Ga2AlPAs2 (P3m1); PET-OMat-S (machine-learned potential); C44 36.50 GPa
In4Se3S (P3m1, #156); DFT-HSE06; calculated Eg 1.26 eV
Ga2BAl3N6 (P31m, #157); HSE06@PBE; calculated Eg 4.77 eV
Al2TeSe (R3m, #160); PBE+D3(BJ); volume 27.4 Å³/atom
HgAgN (P-6m2, #187); DFT (LDA); density of electronic states g(E) within roughly 0.2 eV on either side of the Fermi level 0.104 states/eV per atom
WZrN2 (P-3m1, #164); DFT-HSE06; calculated Eg 0.00 eV
FeNi2Se4 (Fd-3m); DFT-PBEsol; volume 16.7 Å³/atom
W4Mo3 (Fmm2), -2% uniaxial strain along [010]; DFT-PBEsol; density of electronic states g(E) within roughly 0.2 eV on either side of the Fermi level 0.508 states/eV per atom; E_strained − E_unstrained 7.367 meV/atom; σ (uniaxial, tension positive) -7.459 GPa
V4SrCs2O12 (P4/mmm, #123), -1.5% uniaxial strain along [001]; DFT-r2SCAN; lattice parameter a 7.959 Å; cell length c 5.544 Å; ρ 3.542 g/cm3; avg. NN distance rNN 1.894 Å; shortest bond length from Sr to its first coordination sphere 2.607 Å; d_max from Sr to its first coordination shell 2.607 Å; vs expt.: unstrained V4SrCs2O12 (P4/mmm): a = 7.918, c = 5.578 Å (diffraction)
Ni5Co6Fe (P3m1, #156); DFT-r2SCAN (remark: doubtful: it includes the strain energy of another functional's geometry); formation energy per atom -0.01 eV per atom
InGaN2 (Cmmm, #65); PET-OMat-S (machine-learned potential); formation energy per atom 0.17 eV per atom
Y2Ni2BiSb (R3m), -1.5% biaxial strain in the (0001) plane; DFT-PBEsol; E_strained − E_unstrained 5.469 meV/atom; mean biaxial stress (tension positive) -2.778 GPa
TiSc5N6 (P-3m1, #164); AM05 (remark: doubtful: it includes the strain energy of another functional's geometry); formation energy per atom -2.19 eV per atom
Sn2Ni2La (I4/mmm, #139), at 2 GPa; DFT-r2SCAN; relative volume change -1.976 %
ReMoS2Se2 (P-6m2, #187), at 6 GPa; DFT-PBEsol; calculated Eg 0.00 eV
Ge3Si3N8 (R3, #146), -3.6% uniaxial strain along [0001]; PBEsol+D3(BJ) (remark: doubtful); orientationally averaged effective hole mass (harmonic average) 1.250 m0